First-principles data

PdNi2AgSn2 in Cmmm, +2.4% biaxial strain in the (100) plane / HSE06 / DOS near E_F (about ±0.2 eV): 0.404 states/eV per atom / strain energy: 8.097 meV per atom / average in-plane stress (tensile positive): 3.071 GPa
Ga2AlN2P in P3m1, -2% isotropic strain within the (11-20) plane / PBEsol (remark: doubtful) / λ: 0.244 / conduction-electron mean free path at 300 K: 15.79 nm
WPt2Cu in Pmmm / SCAN / DOS near E_F (about ±0.2 eV): 0.605 states/eV per atom / ⟨v_F⟩: 5.083 10⁵ m/s
Cu2Co in P-3m1 / PBEsol / magnetization M: 0.5 μ_B/atom
ScNaTe2 in P-42_1m, in the ScAgTe2 lattice / GW (G0W0@r²SCAN) / calculated minimum direct energy gap: 1.602 eV
CsAuH2 in R-3m / HSE06 / density: 4.553 g/cc / average nearest-neighbour interatomic distance: 2.018 Å / lattice parameter along the a axis: 5.190 Å / lattice constant c: 15.57 Å / avg. NN distance at the Cs site (6 neighbors): 3.144 Å
CuSiO3 in Pmma, +3% uniaxial strain along [010] / r²SCAN+D3(BJ) (remark: not the ground state; without LO-TO splitting) / maximum zone-center phonon frequency (no LO-TO splitting): 1093 cm^-1
zinc-blende ZnS in F-43m, -2% uniaxial strain along [001] / PET-MAD-S 1.6 (machine-learned potential) / mean atomic volume: 19 Å³/atom [lab value: unstrained ZnS (F-43m): volume = 19.84 Å³/atom (diffraction)]